Benchmark for AgNO3 (R3c)

### Lattice constant a
| source | value | notes |
|---|---|---|
| expt. | 5.16 Å | diffraction structure determination |
| PBEsol | 5.091 Å | calculated |

### Lattice constant c
| source | value | notes |
|---|---|---|
| expt. | 16.58 Å | diffraction structure determination |
| PBEsol | 16.98 Å | calculated |